First-principles data

Within HSE06, SnSrCs2Te4 in No. 121 (remark: without LO-TO splitting) is found to have a highest-frequency Γ mode without LO–TO splitting of 184 1/cm.
Within PET-OMAD-S (machine-learned potential), Pb2SnSiO8 in No. 71 (remark: without LO-TO splitting) is found to have a highest-frequency Γ mode without LO–TO splitting of 732 1/cm.
ZnMgGe2As4 in No. 7 was studied in r2SCAN (remark: without LO-TO splitting), where its highest-frequency Γ mode without LO–TO splitting equals 307 1/cm.
AlCa3O in No. 221 (+0.5% uniaxial strain along [110]) was studied in HSE03 (remark: doubtful: the k-mesh, or the interpolation on it, may be too coarse; without LO-TO splitting), where its highest-frequency Γ mode without LO–TO splitting equals 283 1/cm.
Ta2BeNb3 in R-3m was studied in r2SCAN (remark: without LO-TO splitting), where its highest-frequency Γ mode without LO–TO splitting equals 597 1/cm.
Within HSE06, GaBeB in No. 216 (remark: without LO-TO splitting) is found to have a highest-frequency Γ mode without LO–TO splitting of 460 1/cm.
Within r2SCAN, TlSbF4 in No. 5 (+1% biaxial strain in the (001) plane) (remark: without LO-TO splitting) is found to have a highest-frequency Γ mode without LO–TO splitting of 516 1/cm.
Within MACE-MPA-0 (machine-learned potential), Ca2HgPb in Fm-3m (on the lattice of Ca2HgGe) (remark: without LO-TO splitting) is found to have a highest-frequency Γ mode without LO–TO splitting of 189 1/cm.
Within PBEsol, K2CdZrO4 in I-4 (remark: without LO-TO splitting) is found to have a highest-frequency Γ mode without LO–TO splitting of 710 1/cm.
AgNCO in No. 63 (-1% biaxial strain in the (100) plane) was studied in r2SCAN+D3(BJ) (remark: without LO-TO splitting), where its highest-frequency Γ mode without LO–TO splitting equals 2181 1/cm.
K2GeF2Cl4 in I4/mmm was studied in LDA (remark: without LO-TO splitting), where its highest-frequency Γ mode without LO–TO splitting equals 588 1/cm.
AlPt2MgSr in No. 119 was studied in optPBE-vdW (remark: without LO-TO splitting), where its highest-frequency Γ mode without LO–TO splitting equals 300 1/cm.
InAl4CuO8 in No. 160 (on the lattice of CuAl4GaO8) was studied in PBEsol (remark: without LO-TO splitting), where its highest-frequency Γ mode without LO–TO splitting equals 788 1/cm.
Within PBEsol, SnTiS4 in No. 82 (remark: without LO-TO splitting) is found to have a highest-frequency Γ mode without LO–TO splitting of 420 1/cm.
Within r2SCAN, CoTi5 in No. 123 (remark: without LO-TO splitting) is found to have a highest-frequency Γ mode without LO–TO splitting of 297 1/cm.
Mo5Ta in No. 65 (+2% biaxial strain in the (001) plane) was studied in HSE06 (remark: without LO-TO splitting), where its highest-frequency Γ mode without LO–TO splitting equals 278 1/cm.
Within r2SCAN, AlInS2 in No. 15 (remark: without LO-TO splitting) is found to have a highest-frequency Γ mode without LO–TO splitting of 508 1/cm.
Pd8CuCo in No. 65 (at 6 GPa) was studied in r2SCAN (remark: without LO-TO splitting), where its highest-frequency Γ mode without LO–TO splitting equals 252 1/cm.
GaCuPdBa in No. 160 (+3% biaxial strain in the (0001) plane) was studied in PBEsol (remark: without LO-TO splitting), where its highest-frequency Γ mode without LO–TO splitting equals 175 1/cm.
Within PBEsol, CuNiRhZr in No. 47 (remark: without LO-TO splitting) is found to have a highest-frequency Γ mode without LO–TO splitting of 243 1/cm.
As measured, unstrained VLuO4 (I41/amd) has a highest zone-centre phonon of 899 cm⁻¹ (Raman). Within r2SCAN, zircon-type VLuO4 (+2.4% uniaxial strain along [001]) (remark: without LO-TO splitting) is found to have a highest-frequency Γ mode without LO–TO splitting of 915 1/cm.
Within r2SCAN, TlLiGeF6 in No. 149 (remark: without LO-TO splitting) is found to have a highest-frequency Γ mode without LO–TO splitting of 608 1/cm.
Al4FeMn3 in No. 123 was studied in PBEsol (remark: without LO-TO splitting), where its highest-frequency Γ mode without LO–TO splitting equals 366 1/cm.
Within PBEsol, Sn3Si6C in Imm2 (at 2 GPa) (remark: without LO-TO splitting) is found to have a highest-frequency Γ mode without LO–TO splitting of 502 1/cm.
Within PBEsol, Zn3Ca2Se3TeS in No. 8 (remark: without LO-TO splitting) is found to have a highest-frequency Γ mode without LO–TO splitting of 334 1/cm.
Measurements on ZnTe (F-43m) at ambient pressure find a highest zone-centre phonon of 176.8 cm⁻¹ (inelastic neutron scattering at room temperature). ZnTe (at 4 GPa) was studied in PBEsol (remark: without LO-TO splitting), where its highest-frequency Γ mode without LO–TO splitting equals 203 1/cm.
NaScW2O8 in I-4 was studied in r2SCAN (remark: without LO-TO splitting), where its highest-frequency Γ mode without LO–TO splitting equals 917 1/cm.
Within MACE-MPA-0 (machine-learned potential), PtZrBa in No. 129 (remark: without LO-TO splitting) is found to have a highest-frequency Γ mode without LO–TO splitting of 176 1/cm.
GaMnInF6 in No. 149 (-3% biaxial strain in the (0001) plane) was studied in r2SCAN (remark: without LO-TO splitting), where its highest-frequency Γ mode without LO–TO splitting equals 514 1/cm.
SnAg2Sb in No. 166 was studied in r2SCAN (remark: doubtful: it relaxed to a cell whose proportions differ from the given one's by over 8%; without LO-TO splitting), where its highest-frequency Γ mode without LO–TO splitting equals 121 1/cm.
Within PET-MAD-S 1.6 (machine-learned potential), MgRbSb in No. 129 (remark: without LO-TO splitting) is found to have a highest-frequency Γ mode without LO–TO splitting of 257 1/cm.
Within PBEsol, AgPt2Hf in No. 123 (remark: without LO-TO splitting) is found to have a highest-frequency Γ mode without LO–TO splitting of 181 1/cm.